Computed values

Calculations on Ni (001) (d_slab = 12.1 Å) with PBEsol yield a net magnetic moment μ of 0.68 Bohr magnetons per atom.
Calculations on Mn2FeNi (110) in P4/mmm (d_slab = 4.0 Å) with r2SCAN yield a net magnetic moment μ of 2.86 Bohr magnetons per atom.
With PBE, we obtain for PdNi (100) in Pmmn (d_slab = 8.1 Å) a net magnetic moment μ of 0.56 Bohr magnetons per atom.
With r2SCAN, we obtain for CoCu3 (001) in Cmcm (d_slab = 7.0 Å) a net magnetic moment μ of 0.47 Bohr magnetons per atom.
Calculations on FePtSb in P-62m with PBEsol yield a net magnetic moment μ of 0.89 Bohr magnetons per atom.
Measurements on Fe0.333Co0.333Ni0.333 (alloy, Fm-3m) find a saturation moment per atom of 1.702 μB (5 K, SQUID magnetometry). Calculations on FeCoNi in P3m1 with PBEsol yield a net magnetic moment μ of 1.59 Bohr magnetons per atom.
Experimentally, MnPdGe (P-62m) has a saturation moment per atom of 1.167 μB (powder, 6 K, saturation magnetization). Calculations on MnPdGe in P-62m with r2SCAN yield a net magnetic moment μ of 1.18 Bohr magnetons per atom.
Calculations on NiPdMn2 in I4/mmm with LAK (remark: not the ground state) yield a net magnetic moment μ of 2.26 Bohr magnetons per atom.
Calculations on Mn2IrPt (001) in C2/m (d_slab = 4.3 Å) with PBE (remark: not the ground state) yield a net magnetic moment μ of 1.97 Bohr magnetons per atom.
With PBE, we obtain for Fe3C2 (110) in I4/mmm (d_slab = 6.0 Å) a net magnetic moment μ of 0.76 Bohr magnetons per atom.
Calculations on a (110)-oriented film of MgTiAgTl (thickness ≈ 10 Å, Pb substituted for the outermost Tl) with optB88-vdW yield a net magnetic moment μ of 0.03 Bohr magnetons per atom.
Calculations on CoFe (100) in Cmmm (d_slab = 5.6 Å) with PBEsol yield a net magnetic moment μ of 2.29 Bohr magnetons per atom.
With SCAN, we obtain for Sr2TiRuO6 in I4/m a net magnetic moment μ of 0.20 Bohr magnetons per atom.
With PBE, we obtain for TiNb2MnP2 in Pmn21 a net magnetic moment μ of 0.33 Bohr magnetons per atom.
With RPBE, we obtain for PdNiAu2 in P4/mmm a net magnetic moment μ of 0.14 Bohr magnetons per atom.
With HSE06, we obtain for K2ReI6 in Fm-3m a net magnetic moment μ of 0.33 Bohr magnetons per atom.